HSE06 fit to orders gives Cs₂NiO₂ [I4/mmm, #139] (transition: Néel) a mean-field Néel temperature T_N from HSE06 energy mapping of 6 K, a Curie-Weiss temperature from HSE06 energy mapping of -13 K, a magnon bandwidth W from a fit to HSE06 energies of magnetic configurations of 3 meV and a magnon velocity from HSE06 energy mapping of 1.7 km s⁻¹. HSE06 fit to orders predicts that barium nickel fluoride [Cmc2₁, #36] (transition: Néel) has a mean-field Néel temperature T_N from HSE06 energy mapping of 108 K, a Curie-Weiss temperature from HSE06 energy mapping of -111 K, a magnon bandwidth W from a fit to HSE06 energies of magnetic configurations of 28 meV and a magnon velocity from HSE06 energy mapping of 14.4 km s⁻¹. In the lab, NiWO4 (P2/c) shows a Curie-Weiss temperature of -91 K (along c, by magnetic susceptibility, on a single crystal). HSE06 fit to orders gives nickel tungstate [P2/c, #13] (transition: Néel) a mean-field Néel temperature T_N from HSE06 energy mapping of 43 K, a Curie-Weiss temperature from HSE06 energy mapping of -18 K, a magnon bandwidth W from a fit to HSE06 energies of magnetic configurations of 16 meV and a magnon velocity from HSE06 energy mapping of 6.1 km s⁻¹.